Al3 O6 Sc1 in P-3m1, trigonal, at 8 GPa; rigid-ion Morse (force field); volume per atom 9 Å^3/atom
In1 Mg2 Mn1 in Fm-3m, cubic; GGA-PBE; magnetic moment 1.0 μB/atom
Bi1 Mn1 O3 in R3m, rhombohedral; r2SCAN+rVV10; magnetic moment 0.8 μB/atom [expt.: Bi1 Mn1 O3 (monoclinic perovskite, C2/c): saturation moment per atom = 0.78 μB (ceramic, 5 K, magnetization)]
Fe1 Mn3 in Pmmm, orthorhombic; SCAN (remark: doubtful); density of states within about 0.2 eV of the Fermi energy 1.393 states/eV per atom; average Fermi velocity 2.798 10⁵ m/s
SrZnNF in P4/nmm; GW (G0W0 from PBE); calculated band gap 2.3 eV
B2 YRh in Pm-3m, cubic, at 2 GPa; DFT-LDA; volume per atom 19 Å^3/atom [expt.: YRh (Pm-3m) at ambient pressure: volume = 19.77 Å³/atom (diffraction)]
Cr2ZrTiN4 in Pmm2, +1.5% uniaxial strain along [010], other dimensions held; GGA-PBEsol; mean nearest-neighbour (NN) spacing 2.075 Å; smallest first-neighbour distance of nitrogen 2.029 Å; maximum first-shell bond length around nitrogen 2.206 Å
Al1 Fe1 La2 O6 in P4/mmm, tetragonal, at 6 GPa; GGA-PBE (remark: doubtful); magnetic moment 0.2 μB/atom
ordered Mg0.875Zn0.125O in Cmmm, orthorhombic, uniaxially strained by -1.5% along [100]; DFT-LDA; volume per atom 9 Å^3/atom
GaTe in P63/mmc, on the lattice of GaSe; LDA (VWN); density of states within about 0.2 eV of the Fermi energy 0.054 states/eV per atom
La2 O10 Ti3 Zn1 in I-4m2, tetragonal, (001)-plane biaxial strain: +1%; GGA-PBE; E_strained − E_unstrained 1.728 meV atom⁻¹; mean in-plane stress σ_∥ (positive = tensile) 2.280 GPa
ordered Sn0.25Si0.75 in R3m, rhombohedral; GFN1-xTB (tight binding); volume per atom 24 Å^3/atom
Cd1 O8 Sc4 Zn1 in F-43m, cubic; r2SCAN meta-GGA; volume per atom 13 Å^3/atom
LiMg2Tl in Fm-3m; LAK; density of states within about 0.2 eV of the Fermi energy 0.252 states/eV per atom; average Fermi velocity 7.526 10⁵ m/s
Ir1 Sb1 Se1 in Pca21, orthorhombic; GGA-PBEsol; lowest zone-center optical phonon frequency (negative if imaginary) 99.44 1/cm
NiAg in R-3m, +1.5% uniaxial strain along [0001], other dimensions held; WC; calculated band gap 0.0 eV
Nb4 Ru5 Ti1 in P4/mmm, tetragonal; vdW-DF2; volume per atom 17 Å^3/atom
MgO in Fm-3m, -1.2% biaxial strain in the (001) plane; SCAN; E_strained − E_unstrained 2.944 meV atom⁻¹; mean in-plane stress σ_∥ (positive = tensile) -4.468 GPa
ordered Mg0.4Zn0.6O in Imm2, orthorhombic, uniaxially strained by -1.5% along [100]; GGA-PBEsol; lattice constant a 3.195 Å; b-axis lattice constant 16.13 Å; c 4.577 Å; density 4.572 g/cc; mean nearest-neighbour (NN) spacing 1.967 Å; smallest first-neighbour distance of oxygen 1.960 Å
Br4 Li1 Sc1 in Cmmm, orthorhombic; SevenNet-0+D3(BJ) (machine-learned potential); volume per atom 27 Å^3/atom
WSe2, sheet; HSEsol; E_vac − E_CBM 3.3 eV
ordered Si0.5Ge0.5 in Pmma, orthorhombic, at 3 GPa; SevenNet-l3i5 (machine-learned potential); volume per atom 21 Å^3/atom
Co1 Ni3 Si8 in C2/m, monoclinic, uniaxially strained by +0.5% along [010]; GGA-PBE; density of states within about 0.4 eV of the Fermi energy 0.197 states/eV per atom
TaNbP2 in Imm2, -3% biaxial strain in the (010) plane; r2SCAN meta-GGA; lowest zone-center optical phonon frequency (negative if imaginary) 171.4 1/cm